Calculated properties

r2SCAN gives Ba2Cr2N5 (No. 199) a volume of 16.6 Å³/atom. r2SCAN gives LiY3Mn3Ge2 (No. 189) a net moment of 0.00 μB/atom. PBE predicts that Hf(TeO3)2 (P21/c) has a volume of 21.6 Å³/atom. In experiments on Hg2Zn2OF6 (Fd-3m), the volume is 12.54 Å³/atom (diffraction). r2SCAN gives Hg2Zn2OF6 (No. 227) a volume of 12.9 Å³/atom. r2SCAN gives Mg5Tl (R32) a density of 3.97 g/cm³, an energy above competing phases of 17 meV/atom, a cohesive energy of 1.79 eV/atom and a states at Fermi level of 0.35 per eV per atom. In experiments on GdCo3B2 (P6/mmm), the volume is 11.29 Å³/atom (diffraction). r2SCAN gives GdCo3B2 (No. 191) a volume of 10.8 Å³/atom. r2SCAN+U, with Eu²⁺ and U = 5 eV gives Eu2BrF3 (No. 164) a position of the lowest empty 4f level by r2SCAN+U of 13.4 eV and a position of the highest filled 4f level by r2SCAN+U of 2.8 eV. r2SCAN+U predicts that FePaO4 (No. 141) has a largest atomic moment of 3.75 μB, a magnetisation of 0.00 T and a lead of parallel spins over the best other order of -16 meV per magnetic atom. r2SCAN gives SrCaV2O6 (Fm-3m) a net moment of 0.00 μB/atom. r2SCAN predicts that Lu3NS3 (R3c) has a volume of 19.1 Å³/atom. r2SCAN+rVV10 gives NbReO4Cl4 (No. 5) a theoretical excess of a free layer's least direct gap over its band gap of 0.00 eV, a depth of a free layer's highest filled level below the vacuum's of 8.01 eV, a step in the vacuum level across a free layer of 0.00 eV, a theoretical excess of a free layer's band gap over the crystal's of 0.04 eV and a net moment of a free layer of 0 μB per nm². r2SCAN gives GdPtSn (No. 189) a largest atomic moment of 7.07 μB, a magnetisation of 1.27 T, a size of the spin polarisation at Fermi level of 6 % and a lead of parallel spins over the best other order of 1 meV per magnetic atom. PBE predicts that iron trialuminide (No. 136) has a net moment of 0.00 μB/atom. PBE predicts that GdAu2Si2 (No. 139) has a bulk modulus of 112 GPa. PBE gives Ba2SiTe4 (No. 11) a net moment of 0.00 μB/atom. In the lab, YOCl (P4/nmm) shows a formation enthalpy of -1005 kJ/mol (powder, 298 K, solution calorimetry in 4 N HCl). r2SCAN+D4 gives yttrium oxychloride (No. 59) an energy of formation of -3.42 eV/atom.